compound & symmetry & case & theory & remark & computed band gap [eV] & observed \\
\hline
monoclinic Fe3MnB4 & #6 & +2% biaxial strain parallel to (001), zero out-of-plane strain & r2SCAN meta-GGA & - & 0.00 & - \\
orthorhombic Ga2MnZr & #65 & - & DFT (PBEsol) & - & 0.00 & - \\
rhombohedral AlInO3 & #155 & +1% biaxial strain parallel to (0001), zero out-of-plane strain & r2SCAN meta-GGA & - & 3.03 & - \\
hexagonal Ga2SeS & #187 & - & GW (G₀W₀@PBE) & - & 2.04 & - \\
triclinic SbPF10 & #2 & - & r2SCAN+D3(BJ) & - & 5.01 & - \\
monoclinic Ni2PAs & #12 & - & r2SCAN meta-GGA & - & 0.00 & - \\
tetragonal Al2Ni4MoNb & #123 & [001]–[100] shear strain: +4.5% & LAK & - & 0.00 & - \\
GeBi2Sb2Te7 & P-3m1 & +3% uniaxial strain along [11-20] & LDA (VWN) & doubtful: the gap is so narrow that the bands may be crossed or inverted & 0.11 & - \\
YIn2Cu3O6 & C2/m & -1.2% uniaxial strain along [001] & DFT (PBEsol) & - & 1.11 & - \\
rhombohedral ZnCd3S3Se & #160 & under biaxial strain of +0.8% in the (10-10) plane & HSE06 hybrid DFT & - & 2.10 & - \\
tetragonal SnZrBa2O6 & #123 & - & B3LYP & - & 4.16 & BaZr0.5Sn0.5O3 (alloy, Pm-3m): band gap = 4.2 eV (UV-vis diffuse reflectance at room temperature) \\
zinc-blende indium monophosphide & #216 & ε = +2.4% along [001], all other strain components zero & PBE0 & - & 1.81 & unstrained InP (sphalerite, F-43m): band gap = 1.35 eV (at Γ) \\